LiAg3Ir2O6 (C2/m), -3% uniaxial strain along [010] / PBEsol / net magnetic moment 0.00 μB/atom
tetragonal TiAuCu2 intermetallic (P4/mmm) / PBE / net magnetic moment 0.14 μB/atom
rhombohedral BiInCr2O6 (bismuth indium chromium oxide) (R3) / r²SCAN / net magnetic moment 0.60 μB/atom
fcc Fe (Fm-3m) / LDA (remark: not the ground state) / net magnetic moment 0.00 μB/atom; vs expt.: Fe (fcc, Fm-3m): saturation moment per atom = 2.5 μB (film, metastable fcc, epitaxial, high-spin, lattice constant 3.65 A)
orthorhombic PdNi6 intermetallic (Immm), under biaxial strain of +1.6% in the (010) plane, other dimensions fixed / revPBE / net magnetic moment 0.63 μB/atom
orthorhombic BaMnPbAs (barium manganese lead arsenide) (Imm2) / PBE / net magnetic moment 0.00 μB/atom
orthorhombic Rb2Li3NiO4 (rubidium lithium nickel oxide) (Ibam) / PBE+U / net magnetic moment 0.00 μB/atom
monoclinic MnSn9O20 (manganese tin oxide) (C2/m) / r²SCAN / net magnetic moment 0.10 μB/atom
rhombohedral CoSr2B6O12 (R-3) / r²SCAN / net magnetic moment 0.14 μB/atom
orthorhombic Mn2Fe3Pt4Ni3 intermetallic (Amm2), +3% strain along [001], no Poisson relaxation / PBE / net magnetic moment 1.63 μB/atom
tetragonal Fe2Pt3Ni3 intermetallic (P4mm), biaxial ε_∥ = +1%, (001) plane / PBEsol / net magnetic moment 1.15 μB/atom
tetragonal Fe2OSeI2 (P4mm) / PBE / net magnetic moment 0.73 μB/atom
Hf2RuTiO8 (C222) / r²SCAN / net magnetic moment 0.17 μB/atom
Heusler Co2FeGe (Fm-3m), at a pressure of 10 GPa / PBE / net magnetic moment 1.36 μB/atom; vs expt.: Co2FeGe (Fm-3m) at ambient pressure: net moment = 1.44 μB/atom
tetragonal Y2ScTiO6 (yttrium scandium titanium oxide) (I4/m) / HSE06+D3(BJ)-ATM / net magnetic moment 0.10 μB/atom
Pt2Pd3Ge2V3 (P3m1) / MS2 / net magnetic moment 0.67 μB/atom